Formula & Symmetry & Method & Result & experiment \\
\hline
trifluoramine oxide (NOF₃) & Pnma & BSE on r²SCAN & X-ray linear dichroism (XLD) at the nitrogen K edge 17.40 Mb; E_CBM − E_peak for the first N K-edge XANES peak (BSE) 7.6 eV & - \\
Ca2CuWO6 & P-1 & r²SCAN+U & magnetic moment 0.00 μ_B/atom & - \\
Ta₃SiC & Cmcm & DFT (r2SCAN) & theoretical band gap 0.00 eV & - \\
Ag₂CdSiS₄ & I4̄2m & hybrid DFT (HSE06) & theoretical direct band gap 2.25 eV & Ag2CdSiS4 (Pmn21): band gap 2.56 eV (powder, diffuse reflectance) \\